DFT results

When GaAlIn₂PAs₃ (space group No. 25) is calculated with optB88-vdW, the atomic volume is 26.0 Å3/atom.

When MoWSe₆ (space group No. 85) is calculated with HSE06 hybrid DFT, the atomic volume is 31.1 Å3/atom.

We ran MACE-MPA-0 (machine-learned potential) on Pb₂Zn₂SSe₃ (space group No. 160) and found that its atomic volume is 29.3 Å3/atom.

We ran r2SCAN+SOC on LaRu₂Si₂N (space group No. 139) (-3% uniaxial deformation along [110]) and found that its atomic volume is 15.8 Å3/atom.

Experimentally, RbLaO2 (R-3m) has a volume of 19.82 Å³/atom (diffraction). We ran revTPSS on RbLaO₂ (space group No. 160) and found that its atomic volume is 19.9 Å3/atom.

We ran r2SCAN-L on LaCoAl₆ (space group No. 123) and found that its atomic volume is 18.3 Å3/atom.

We ran HSE06 hybrid DFT on K₂Sb₂STe₂Se (space group No. 1) and found that its atomic volume is 37.5 Å3/atom.

When TiCo2 (Fd-3m) is measured, the volume is 12.55 Å³/atom (diffraction). We ran EAM (force field) on C15 TiCo2 (space group Fd-3m) and found that its atomic volume is 13.1 Å3/atom.

When Ga₂PAs (space group No. 156) is calculated with r2SCAN meta-GGA, the atomic volume is 21.5 Å3/atom.

We ran DFT (PBEsol) on Ge₇Si₅C₂ (space group No. 160) and found that its atomic volume is 18.5 Å3/atom.

When Cs₃RbPd₂Te₄ (space group No. 5) is calculated with DFT-LDA, the atomic volume is 34.9 Å3/atom.

When Sr₂Bi₂O₇ (space group No. 74) is calculated with r2SCAN+D3(BJ), the atomic volume is 15.0 Å3/atom.

We ran DFT (PBEsol) on Ti₂HfC (space group No. 194) and found that its atomic volume is 14.9 Å3/atom.

When Hg₃ZnSe₄ (space group No. 160) is calculated with r2SCAN+D4, the atomic volume is 27.4 Å3/atom.

When ZrTiMoLi (space group No. 216) is calculated with PET-MAD-S 1.6 (machine-learned potential), the atomic volume is 17.0 Å3/atom.

Experiment gives YCo2B2 (I4/mmm) a volume of 11.84 Å³/atom (diffraction). We ran DFT (PBEsol) on YCo₂B₂ (space group No. 139) and found that its atomic volume is 11.4 Å3/atom.

We ran PET-OMat-S (machine-learned potential) on Ba₂InO₃Br (space group No. 129) ((001) biaxial strain, ε = +1%) and found that its atomic volume is 21.3 Å3/atom.

When SnSi₂CGe₂ (space group No. 44) is calculated with r2SCAN meta-GGA, the atomic volume is 19.2 Å3/atom.

We ran r2SCAN+SOC on Zr₂Al (space group No. 140) and found that its atomic volume is 21.0 Å3/atom.

When ScZn₂Ge (space group No. 123) is calculated with r2SCAN meta-GGA, the atomic volume is 16.3 Å3/atom.

We ran r2SCAN meta-GGA on Pb₂Sn₂SeSTe₂ (space group No. 6) and found that its atomic volume is 30.6 Å3/atom.

When Pb₄S₂SeTe (space group No. 119) (under 1.5 GPa) is calculated with HSE06 hybrid DFT, the atomic volume is 28.6 Å3/atom.

We ran GAM on Sr₂CaZn₂P₄ (space group No. 12) and found that its atomic volume is 22.4 Å3/atom.

When NiPtAl₂ (space group No. 123) is calculated with HSE06 hybrid DFT, the atomic volume is 13.2 Å3/atom.